First-principles data

[DFT-r2SCAN] YAlO3 in P63cm: bulk modulus = 181 GPa; vs measured: YAlO3 (Pnma): bulk modulus 204 GPa (room-temperature measured value quoted from Poirier)
[r2SCAN+U+rVV10] Cu2SO4 in I41/a: formation energy = -1.01 eV per atom; vs measured: Cu2SO4 (Fddd): formation enthalpy -748 kJ/mol (298.15 K)
[DFT-r2SCAN] K2ZnSe2 in Ibam: electronic permittivity by r2SCAN = 3.96
[DFT-r2SCAN] Sr53Sn27 in F-43m (remark: the magnetic order is undecided): magnetic moment = 0.02 μB per atom
[DFT-r2SCAN] Au2SnWO6 in C2: shear modulus = 23 GPa, Young's modulus = 61 GPa
[r2SCAN+rVV10] Nb3Se8I4 in P2/m: magnetic moment = 0.00 μB per atom
[DFT-r2SCAN] Ti2SnO6 in C2/c: magnetic moment = 0.00 μB per atom
[DFT-r2SCAN] Zr2CO in R-3m: formation energy = -1.84 eV per atom
[DFT-r2SCAN] La2Ir in P42/mnm: magnetic moment = 0.00 μB per atom
[DFT-r2SCAN] IrCu in P-3m1: density = 16.19 g/cm³, energy above competing phases = 40 meV/atom, cohesive energy = 5.45 eV/atom, states at Fermi level = 0.57 per eV per atom
[DFT-r2SCAN] Lu2O2S in P-3m1, (01-11) surface: ionization energy = 5.48 eV
[DFT-HSE06] Li6InN3 in Cc: theoretical band gap = 2.57 eV